First-principles data

Ni4AgPdSn8 (C2/m) was studied in MACE-MPA-0 (machine-learned potential), where its formation energy equals -0.22 eV/atom.

BaSbO₃ (No. 12) was studied in r2SCAN+rVV10 (remark: doubtful: it includes the strain energy of another functional's geometry), where its formation energy equals -2.35 eV/atom.

Within vdW-DF-cx, cubic ZrPt₃ (remark: doubtful: it includes the strain energy of another functional's geometry) is found to have a formation energy of -1.06 eV/atom. In experiments on ZrPt3 (P63/mmc), the formation enthalpy is -552 kJ/mol, or -1.43 eV/atom (298 K).

NaBaSr₃Ta₃O₁₂ (No. 166) was studied in MACE-MPA-0 (machine-learned potential), where its formation energy equals -3.02 eV/atom.

Y₃RhPd₂InSn₂ (No. 38) was studied in vdW-DF3-opt2 (remark: doubtful: it includes the strain energy of another functional's geometry), where its formation energy equals -0.93 eV/atom.

Within PET-OMAD-S (machine-learned potential), Ba₈Au₂P₂TeSeS₂ (No. 6) is found to have a formation energy of -1.35 eV/atom.

Within BEEF-vdW, YSc₄Pd₅ (No. 123) (remark: doubtful: it includes the strain energy of another functional's geometry) is found to have a formation energy of -0.85 eV/atom.

Within PBEsol, Cu₄Rh₂Al₉ (No. 146) is found to have a formation energy of -0.47 eV/atom.

K₂Ni₄TeSe₃ (No. 38) was studied in LDA (remark: doubtful: it includes the strain energy of another functional's geometry), where its formation energy equals -0.51 eV/atom.

LaYAgZn (No. 99) was studied in r2SCAN+SOC (remark: doubtful: it includes the strain energy of another functional's geometry), where its formation energy equals -0.33 eV/atom.

Within PET-OMat-S (machine-learned potential), AuCuSn₃ (No. 2) is found to have a formation energy of -0.05 eV/atom.

Within r²SCAN, a freestanding sheet of MoVSe₂Te₂ (No. 6) (1 layer) (remark: doubtful: it includes the strain energy of another functional's geometry) is found to have a formation energy of -0.50 eV/atom.

Within HSE06, Fr5HF4 (I4/m) is found to have a formation energy of -2.10 eV/atom.

Within LDA, ScSi₂TaO₈ (No. 119) (remark: doubtful: it includes the strain energy of another functional's geometry) is found to have a formation energy of -3.31 eV/atom.

Al₂In₂BN₂As₃ (No. 6) was studied in r²SCAN (remark: doubtful: it includes the strain energy of another functional's geometry), where its formation energy equals -0.25 eV/atom.

calcium metasilicate (No. 63) was studied in PBEsol, where its formation energy equals -2.87 eV/atom. When CaSiO3 (β, P-1) is measured, the formation enthalpy is -1635.7 kJ/mol (298 K).

Within HSE06, Ta₇NbC₄ (No. 156) is found to have a formation energy of -0.78 eV/atom.

Within PBEsol, PtCu₃ (No. 166) is found to have a formation energy of -0.05 eV/atom. As measured, PtCu3 (Pm-3m) has a formation enthalpy of -43.2 kJ/mol.

Within PET-OMAD-S+D3(BJ) (machine-learned potential), ScSb₅Se₆Te₃ (No. 8) is found to have a formation energy of -0.44 eV/atom.

Within LDA, Ba₂TiMnSe₆ (No. 164) (remark: not the ground state; doubtful: it includes the strain energy of another functional's geometry) is found to have a formation energy of -1.39 eV/atom.

Within PBEsol, Ti₈Fe₆IrRh (No. 139) is found to have a formation energy of -0.55 eV/atom.

Within r2SCAN+D3(BJ)-ATM, Ti₄InSbN₂ (No. 187) (remark: doubtful: it includes the strain energy of another functional's geometry) is found to have a formation energy of -1.20 eV/atom.

Y₂Cu₆Al (No. 164) was studied in PET-OMat-S (machine-learned potential), where its formation energy equals -0.25 eV/atom.

BaInAlTe₄ (No. 125) was studied in r2SCAN+rVV10 (remark: doubtful: it includes the strain energy of another functional's geometry), where its formation energy equals -1.00 eV/atom.